| crystal | symmetry | case | experimental value | theory | result |
|---|---|---|---|---|---|
| ZnGeN2 | P-4m2, No. 115 | - | - | r2SCAN | energy of formation -0.3 eV per atom |
| FeBr3 | R-3, No. 148 | - | ordered moment 4.9 μB (single crystal, for Fe, 4.8 K, single-crystal neutron diffraction) | r2SCAN+U | largest atomic moment 4.01 μB; magnetisation 0.00 T; lead of parallel spins over the best other order -4 meV per magnetic atom |
| VNi2Be | Fm-3m | no spin | - | r2SCAN | density 6.99 g/cm³; cohesive energy 4.66 eV/atom; states at Fermi level 1.17 per eV per atom |
| TaBr4 | C2/m | - | - | r2SCAN+rVV10 | net moment 0.0 μB per atom |
| VOsF6 | R-3, No. 148 | - | - | r2SCAN+U | volume 13 Å³ per atom |
| Ti2Sc2O5Se2 | I4/mmm, No. 139 | - | - | r2SCAN | density 4.14 g/cm³; energy above competing phases 72 meV/atom; cohesive energy 6.27 eV/atom |
| LaF3 | P63/mmc, No. 194 | - | LaF3 (P-3c1): formation enthalpy -1732 kJ/mol | PBE0 | energy of formation -4.4 eV per atom |
| perovskite URbO3 | - | - | volume 16.15 Å³/atom (diffraction) | r2SCAN | volume 16 Å³ per atom |
| BiMg3Sb | P3m1, No. 156 | - | - | HSE06 | calculated least direct gap 1.04 eV |
| AsCl9 | C2/c, No. 15 | - | - | r2SCAN+D4 | volume 31 Å³ per atom |
| CuBr-IV | - | - | CuBr (F-43m): formation enthalpy -104.6 kJ/mol (298 K) | r2SCAN+D4 | energy of formation -0.3 eV per atom |
| Al2BaSe2S2 | C2, No. 5 | - | - | DD-RSH-CAM with spin-orbit coupling | calculated band gap 5.2 eV |
| orthorhombic NaBF4 | - | - | density 2.49 g/cm³ (ferruccite, observed) | PBE0 | calculated least direct gap 11.26 eV; density 2.47 g/cm³ |
| CsZnBi | P63/mmc | - | - | r2SCAN+rVV10 | shear modulus 15 GPa; Young's modulus 38 GPa |
| HoRbO2 | R-3m, No. 166 | - | volume 16.76 Å³/atom (diffraction) | r2SCAN | volume 17 Å³ per atom |
| Pt2Ca2Ge | C2/c, No. 15 | - | - | PBE | density 8.38 g/cm³; energy above competing phases -41 meV/atom; cohesive energy 4.67 eV/atom; states at Fermi level 0.50 per eV per atom |